First-principles data

* YNi4B in P6/mmm, +0.5% isotropic strain within the (0001) plane: r2SCAN volume per atom 12.2 Å³/atom
* MgCoIrSn in F-43m, +3% biaxial strain in the (110) plane: PBEsol volume per atom 15.3 Å³/atom
* Na2AgTl3S6 in C2/m, +2.25% isotropic strain within the (001) plane: HSE06 d_max from Na to its first coordination shell 2.988 Å, strain component in the direction normal to (001) -1.524 %
* C8H24N6NiO4 in P-1: HSE06 magnetic moment 0.05 μ_B/atom
* SnPb2Si13 in P-42m, -2.4% biaxial strain in the (001) plane: SG4 volume per atom 21.9 Å³/atom
* MgCu2-type ScNi2: SevenNet-l3i5 (machine-learned potential) heat of formation -0.55 eV/atom; vs experiment: formation enthalpy -129 kJ/mol (give or take 0.024, by direct synthesis calorimetry)
* AuTaS3 in Cmcm: r2SCAN volume per atom 18.6 Å³/atom
* MnCu14Sn in P4/mmm, constrained to the MnNi14Sn lattice: r2SCAN average nearest-neighbour interatomic distance 2.462 Å, average nearest-neighbor distance at the 12-coordinate Cu site 2.509 Å
* TiCo6Ge6 in P6/mmm: vdW-DF density of states N(E) averaged over approximately E_F ± 0.4 eV 0.932 states/eV per atom
* PdAu6In2 in C2/m: r2SCAN density of states N(E) averaged over approximately E_F ± 0.2 eV 0.269 states/eV per atom
* B3 BeTe: B3PW91 calculated E_g 3.10 eV; vs experiment: band gap 2.8 eV (indirect)
* Hf2CAs in P6_3/mmc, +2% isotropic strain within the (0001) plane: SCAN density of states N(E) averaged over approximately E_F ± 0.2 eV 0.414 states/eV per atom